Computed values

We ran r2SCAN on SrMnO3 (space group Pm-3m) and found that its shear modulus is 127 GPa and its Young's modulus is 313 GPa.
We ran HSE06 on Sr2NdTaO6 (space group P21/c) (remark: 4f levels left out) and found that its calculated band gap is 5.29 eV.
When Cs3Au6Tl5 (space group Immm) is calculated with r2SCAN, the density is 10.08 g/cm³, the energy above competing phases is 41 meV/atom, the cohesive energy is 2.54 eV/atom and the states at Fermi level is 0.34 per eV per atom.
When Ti4VGe3 (space group I4/mcm) is calculated with r2SCAN, the bulk modulus is 145 GPa.
When Sc2Ti2O7 (space group C2/m) is calculated with r²SCAN+rVV10, the shear modulus is 51 GPa and the Young's modulus is 137 GPa.
We ran r2SCAN on copper germanium sulfide (Cu2GeS3) (space group Imm2) and found that its net moment is 0.00 μB per atom.
We ran r2SCAN on Y3Ge5 (space group Fdd2) and found that its volume is 21.5 Å³ per atom.
We ran isotropic Eliashberg theory in r²SCAN on NiCu7 (space group Fm-3m) and found that its superconducting temperature by isotropic Eliashberg theory in r2SCAN, with any correction for spin-orbit coupling is 0.0 K.
We ran r2SCAN on Ti2AgC (space group P63/mmc) and found that its volume is 14.1 Å³ per atom.
We ran AMSET without the carriers' screening of phonons (r²SCAN's bands fitted to HSE06's, with spin-orbit coupling) on chalcopyrite cadmium tin phosphide (space group I-42d) and found that its mobility of holes at 900 K by AMSET is 35 cm²/(V s), its peak power factor with holes at 900 K by AMSET is 50.9 μW/(cm K²), its Seebeck coefficient with 10¹⁹ holes per cm³ at 900 K by AMSET is 477 μV/K, its peak figure of merit with holes at 900 K for an assumed lattice is 1.73, its mobility of holes at 900 K by AMSET along the second-best axis is 35 cm²/(V s) and its rate at which polar phonons scatter holes in the pure crystal at 900 K is 79.7 per ps.
We ran r²SCAN+rVV10 on MnSn4 (space group I4/mmm) (no spin) and found that its volume is 22.9 Å³ per atom.
When K4ZnAs2 (space group R-3m) is calculated with r²SCAN with the gap of HSE06, with independent particles, the film's extinction coefficient k at 193 nm is 1.58 and the film's refractive index n at 193 nm is 1.25.
When tricobalt boride (Co3B) (space group Pnma) is calculated with r2SCAN, the largest atomic moment is 1.52 μB, the magnetisation is 1.34 T and the size of the spin polarisation at Fermi level is 62 %. As measured, it has an ordered moment of 1.116 μB (for Co, saturation magnetization) and a saturation moment per atom of 0.84 μB (Fe3C type, bulk magnetic measurements).
We ran HSE06 on Hf2AlN MAX phase and found that its net moment is 0.00 μB per atom.
We ran r²SCAN+U on galaxite (manganese aluminate) (remark: without scattering by spins) and found that its lattice thermal conductivity along a at 300 K by the Boltzmann equation in r2SCAN+U is 18.79 W/(m K), its lattice thermal conductivity along b at 300 K by the Boltzmann equation in r2SCAN+U is 18.79 W/(m K), its lattice thermal conductivity along c at 300 K by the Boltzmann equation in r2SCAN+U is 18.79 W/(m K), its lattice thermal conductivity in its best direction at 300 K by the Boltzmann equation in r2SCAN+U is 18.79 W/(m K) and its mean lattice thermal conductivity with one isotope of each element at 300 K by the Boltzmann equation in r2SCAN+U is 18.81 W/(m K).
We ran HSE06 on Ca4Al2Si2O11 (space group C2) and found that its lattice thermal conductivity in HSE06 at 300 K in the best direction is 3.74 W/(m K).
We ran Boltzmann equation in r²SCAN+U, with Bi's mass set to 45 on BiNiIO6 (space group P-31c) (temperature: 300, mass of: Bi, mass: 45.0) (remark: without scattering by spins) and found that its mean lattice thermal conductivity at 300 K by the Boltzmann equation in r2SCAN+U, with one element's mass changed is 6.43 W/(m K), its lattice thermal conductivity in its best direction at 300 K by the Boltzmann equation in r2SCAN+U, with one element's mass changed is 7.01 W/(m K), its lattice thermal conductivity in its worst direction at 300 K by the Boltzmann equation in r2SCAN+U, with one element's mass changed is 5.27 W/(m K), its ratio of the best direction's lattice thermal conductivity to the worst's at 300 K by the Boltzmann equation in r2SCAN+U, with one element's mass changed is 1.33, its mean lattice thermal conductivity with one isotope of each element at 300 K by the Boltzmann equation in r2SCAN+U, with one element's mass changed is 6.45 W/(m K) and its lattice thermal conductivity along a at 300 K by the Boltzmann equation in r2SCAN+U, with one element's mass changed is 7.01 W/(m K).
When InAsTe3 (space group P21/m) is calculated with rev-vdW-DF2, the energy of formation is -0.12 eV per atom.
We ran r²SCAN+rVV10 on the (10-10) surface plane of Au4InSb3 (space group P-6m2) and found that its surface energy is 0.72 J/m².
When ordered CdTe0.5S0.5 (space group P3m1) is calculated with an independent-particle absorption spectrum (r²SCAN, shifted to HSE06's gap), the calculated height of the onset of absorption above the band gap is 0.12 eV, the birefringence at 589 nm is 0.171 and the refractive index at 589 nm is 2.66.
When InSiSb (space group Imm2) is calculated with r²SCAN+rVV10 (remark: without scattering by electrons), the lattice thermal conductivity along a at 300 K by the Boltzmann equation in r2SCAN is 14.51 W/(m K), the lattice thermal conductivity along b at 300 K by the Boltzmann equation in r2SCAN is 8.28 W/(m K), the lattice thermal conductivity along c at 300 K by the Boltzmann equation in r2SCAN is 9.91 W/(m K), the mean lattice thermal conductivity with one isotope of each element at 300 K by the Boltzmann equation in r2SCAN is 10.99 W/(m K) and the lattice thermal conductivity in its best direction at 300 K by the Boltzmann equation in r2SCAN is 14.51 W/(m K).
We ran r2SCAN on Sc2Zn15Al2 (space group R-3m) and found that its energy of formation is -0.21 eV per atom.
When GdWO4Br (space group P-1) is calculated with r²SCAN+U, the bulk modulus is 46 GPa.
We ran r2SCAN on hexagonal Fe3Ge and found that its net moment is 1.91 μB per atom. When it is measured, the saturation moment per atom is 1.65 μB (ε (hexagonal)).
When laurionite-type strontium hydroxide iodide is calculated with r2SCAN, the net moment is 0.00 μB per atom.
When the (10-10) surface plane of YHfCoAs2 (space group P63mc) (spin-paired calculation) is calculated with r2SCAN, the work function is 4.08 eV.
When pyrolusite (manganese dioxide) is calculated with r²SCAN+U, the bulk modulus is 250 GPa. In experiments on it, the bulk modulus is 260 GPa (pyrolusite, isothermal).
We ran r2SCAN on TiTc2Sb (space group Fm-3m) (temperature: 300) (remark: without scattering by electrons; metallic, and in good metals electrons carry most of the heat; the lattice part leaves out scattering by electrons, so may be too high) and found that its lattice thermal conductivity in its best direction at 300 K by the Boltzmann equation in r2SCAN is 24.33 W/(m K), its mean lattice thermal conductivity with one isotope of each element at 300 K by the Boltzmann equation in r2SCAN is 25.01 W/(m K), its lattice thermal conductivity along a at 300 K by the Boltzmann equation in r2SCAN is 24.33 W/(m K), its lattice thermal conductivity along b at 300 K by the Boltzmann equation in r2SCAN is 24.33 W/(m K) and its lattice thermal conductivity along c at 300 K by the Boltzmann equation in r2SCAN is 24.33 W/(m K).
When ordered Cd0.75Zn0.25S (space group P-43m) is calculated with strained cells' levels (r²SCAN, without spin-orbit coupling), the electrons' deformation potential is 4.5 eV.
We ran r2SCAN on α-V3S and found that its resistivity at 300 K of a square wire 8 nm wide in r2SCAN, with any correction for spin-orbit coupling is 140.1 μΩ cm, its Drude lifetime of the electrons at 300 K in r2SCAN, with any correction for spin-orbit coupling is 6.9 fs, its phonon-limited resistivity at 77 K by Ziman's formula in r2SCAN, with any correction for spin-orbit coupling is 19.51 μΩ cm, its plasma energy in r2SCAN, with any correction for spin-orbit coupling is 1.95 eV, its rise of the phonon-limited resistivity with temperature at 300 K is 0.392 % per K and its ratio of the highest to the lowest resistivity by direction in r2SCAN, with any correction for spin-orbit coupling is 1.91.
We ran r²SCAN, of the electrons alone, at long wavelengths on Na4SnSe4 (space group P-421c) and found that its birefringence is 0.019 and its refractive index is 2.109.
We ran r²SCAN+rVV10 on Y4GaTe3 (space group P2/c) and found that its bulk modulus is 62 GPa.